Calculated properties

crystal, space group, case, observed, method, remark, highest phonon wavenumber at q = 0 (without LO–TO splitting) [1/cm]
InAl2P2As, I-4m2, +3% biaxial strain in the (001) plane, -, DFT (PBEsol), without LO-TO splitting, 395
spinel ZnGa2O4, Fd-3m, -, "highest zone-centre phonon 706 cm⁻¹ (powder, Raman)", DFT (PBEsol), without LO-TO splitting, 682
TiSiC2, R3m, +1% biaxial strain in the (0001) plane, -, DFT (PBEsol), without LO-TO splitting, 745
OsSe2, P42/mnm, -, -, DFT (PBEsol), without LO-TO splitting, 312
TaSiC2, P-4m2, -, -, DFT (PBEsol), without LO-TO splitting, 802
AuIn2, Fm-3m, -, -, DFT (PBE), without LO-TO splitting, 107
rutile OsO2, -, -, "highest zone-centre phonon 726 cm⁻¹ (single crystal, polarized Raman)", PET-OMAD-S (machine-learned potential), without LO-TO splitting, 730
3C-SiC, -, at 15 GPa, "SiC (3C (zinc blende), F-43m) at ambient pressure: highest zone-centre phonon 797.5 cm⁻¹ (292 K, FTIR reflectance)", DFT (PBEsol), without LO-TO splitting, 844
MoAg, Pmma, -, -, PW91, without LO-TO splitting, 204
Ga2AlP3, I-4m2, -, -, PET-OMAD-S (machine-learned potential), without LO-TO splitting, 437
SnZrSe4, I-4, -, -, PET-OMAD-S (machine-learned potential), without LO-TO splitting, 267
lime (CaO), -, at 4 GPa, CaO (Fm-3m) at ambient pressure: highest zone-centre phonon 311 cm⁻¹, PET-OMAD-S (machine-learned potential), without LO-TO splitting, 293
rock-salt TaC, Fm-3m, -, -, MACE-MPA-0 (machine-learned potential), without LO-TO splitting, 448
CsCl-type LuAu, -, "+3% biaxial strain in the (001) plane, other dimensions held", -, CHGNet 0.3.0 (machine-learned potential), without LO-TO splitting, 25
VMoC, I-4m2, -, -, DFT (PBEsol), without LO-TO splitting, 800
NaCl-type LaSe, -, -, -, r2SCAN meta-GGA, without LO-TO splitting, 180
CdZn2Sb2, P-3m1, -, -, DFT (PBEsol), without LO-TO splitting, 159
WTiCSi, Pmm2, -, -, PET-OMat-S (machine-learned potential), without LO-TO splitting, 599
AlB2-type ZrB2, -, -, -, DFT (PBE), without LO-TO splitting, 772
ordered Ga0.5Al0.5P, P3m1, at 8 GPa, -, DFT (PBEsol), without LO-TO splitting, 481
VNbCS, R3m, -, -, MACE-MPA-0 (machine-learned potential), without LO-TO splitting, 398
In2S3, Cc, -, "In2S3 (beta, I41/amd): highest zone-centre phonon 368 cm⁻¹ (300 K, Raman)", PET-OMAD-S (machine-learned potential), without LO-TO splitting, 334
antiperovskite Ca3NBi, -, -, -, DFT (PBEsol), without LO-TO splitting, 303
TiMoC, I41md, -, -, DFT (PBEsol), without LO-TO splitting, 713
ordered Ta0.5Nb0.5W, Pmmm, -, -, DFT (PBEsol), without LO-TO splitting, 255
layered LiCoO2, -, -1.2% biaxial strain in the (0001) plane, "unstrained LiCoO2 (rhombohedral layered, R-3m): highest zone-centre phonon 595 cm⁻¹ (Raman spectroscopy)", DFT (PBEsol), without LO-TO splitting, 596
Pt2Si, I4/mmm, at 1.5 GPa, -, DFT (PBEsol), without LO-TO splitting, 346
RuCuAl2, P4/mmm, -, -, PET-OMAD-S (machine-learned potential), without LO-TO splitting, 407
cubic CdF2, -, +0.75% biaxial strain in the (001) plane, "unstrained CdF2 (Fm-3m): highest zone-centre phonon 315 cm⁻¹ (300 K, Raman scattering)", DFT (PBEsol), without LO-TO splitting, 309
delafossite ScCuO2, R-3m, +1% biaxial strain in the (10-10) plane, -, DFT (PBEsol), without LO-TO splitting, 674
TaRhW2, P4/mmm, -, -, r2SCAN meta-GGA, without LO-TO splitting, 220
CrB-type NiB, -, "+3% biaxial strain in the (001) plane, other dimensions held", -, DFT (PBEsol), without LO-TO splitting, 757